First-principles data

HSE gives the $\mathrm{Va_{P}}^{0}$ defect (site 3 of 4) in rhombohedral Al$_4$CdP$_4$Se (R3m, #160) (simulation box of 40 atoms) (remark: doubtful) a calculated largest gap near E$_F$ of 0.925 eV, a total spin moment per cell of 0.500 μB and a max. atomic spin moment m$_s$ of 0.039 μB.
rev-vdW-DF2 gives α-Bi$_2$O$_5$Se a calculated largest gap near E$_F$ of 2.779 eV and a calculated energy separation between the highest filled and lowest empty states of 2.779 eV.
PBEsol0 gives alpha-Cu3V2O8 (P-1) a calculated largest gap near E$_F$ of 3.454 eV, a calculated energy separation between the highest filled and lowest empty states of 3.454 eV and a max. atomic spin moment m$_s$ of 0.762 μB. As measured, it has a band gap of 2.18 eV (powder, diffuse reflectance).
r²SCAN gives the $\mathrm{Au_{Nb}}$ defect (6-fold site) in trigonal Ba$_5$Nb$_4$O$_{15}$ (P$\bar{3}$m1, #164) (sublattice concentration 1/4) a calculated largest gap near E$_F$ of 1.893 eV and a calculated energy separation between the highest filled and lowest empty states of 1.893 eV. Experiment gives undoped Ba5Nb4O15 (layered perovskite, P-3m1) a band gap of 3.85 eV.
HISS+SOC gives the $\mathrm{Cs_{K}}$ defect in triclinic AuBr$_6$K (P$\bar{1}$, #2) (sublattice concentration 1/4) (remark: doubtful: it relaxed to a cell whose proportions differ from the given one's by over 8%) a calculated largest gap near E$_F$ of 3.004 eV and a calculated energy separation between the highest filled and lowest empty states of 3.004 eV.
rVV10 predicts that a neutral Te-on-S antisite (site 3 of 3) in Ga2TeS (Cm) (36-atom cell) has a calculated largest gap near E$_F$ of 0.581 eV and a calculated energy separation between the highest filled and lowest empty states of 0.581 eV.
HSE gives the $\mathrm{P_{As}}^{0}$ defect in monoclinic AsNb$_4$P$_3$ (Pc, #7) (simulation box of 32 atoms) a calculated largest gap near E$_F$ of 0.321 eV.
HSEsol gives Sc substituting for W in wolframite-type MgWO4 (P2/c) (1 in 4) a calculated largest gap near E$_F$ of 2.293 eV, a calculated energy separation between the highest filled and lowest empty states of 1.300 eV, a total spin moment per cell of 3 μB and a max. atomic spin moment m$_s$ of 0.717 μB. As measured, MgWO4 (P2/c) has an optical gap of 4.17 eV (at an unstated temperature, by ultraviolet–visible spectroscopy, on a sample made by solid-state reaction).
HSE gives the $\mathrm{Va_{Ge}}^{0}$ defect in orthorhombic germylpotassium (KGeH$_3$) (Pmn2$_1$, #31) (simulation box of 40 atoms) a calculated largest gap near E$_F$ of 3.116 eV and a calculated energy separation between the highest filled and lowest empty states of 3.116 eV.
HSE predicts that the $\mathrm{Sb_{Te}}$ defect (site 1 of 2) in orthorhombic BaCu$_2$Te$_2$ (Pnma, #62) (sublattice concentration 1/16) has a calculated largest gap near E$_F$ of 1.058 eV and a calculated energy separation between the highest filled and lowest empty states of 0.000 eV.
HSE predicts that Ba2BiI (R-3m) has a calculated largest gap near E$_F$ of 1.319 eV and a calculated energy separation between the highest filled and lowest empty states of 1.319 eV.
GAM gives the $\mathrm{Pb_{In}}$ defect in orthorhombic AlAs$_4$Ga$_2$In (Pmm2, #25) (sublattice concentration 1/4) a calculated largest gap near E$_F$ of 0.205 eV and a calculated energy separation between the highest filled and lowest empty states of 0.000 eV.
r²SCAN+rVV10 gives the $\mathrm{Va_{In}}^{0}$ defect (site 1 of 4) in monoclinic Al$_3$As$_6$In$_4$Sb (Cm, #8) (simulation box of 42 atoms) a calculated largest gap near E$_F$ of 0.261 eV and a calculated energy separation between the highest filled and lowest empty states of 0.000 eV.
HSE predicts that the $\mathrm{P_{O}}$ defect in tetragonal barium molybdate(VI) (BaMoO$_4$) (I4$_1$/amd, #141) (sublattice concentration 1/32) has a calculated largest gap near E$_F$ of 1.516 eV, a calculated energy separation between the highest filled and lowest empty states of 1.516 eV, a total spin moment per cell of 1 μB and a max. atomic spin moment m$_s$ of 0.417 μB. In the lab, BaMoO4 (I41/a) shows an optical gap of 4.43 eV (at an unstated temperature, by optical absorption, on a single crystal).
DD-RSH-CAM predicts that the $\mathrm{Hg_{Cd}}$ defect (4-fold site) in orthorhombic Cd$_2$OS (Pnma, #62) (sublattice concentration 1/16) has a calculated largest gap near E$_F$ of 1.400 eV and a calculated energy separation between the highest filled and lowest empty states of 1.400 eV.
HSE gives GeCu2O4 (C2/c) a calculated largest gap near E$_F$ of 3.189 eV, a calculated energy separation between the highest filled and lowest empty states of 3.189 eV and a max. atomic spin moment m$_s$ of 0.762 μB. Measurements on GeCu2O4 (I41/amd) find an ordered moment of 0.89 μB (for Cu, 2 K, neutron powder diffraction).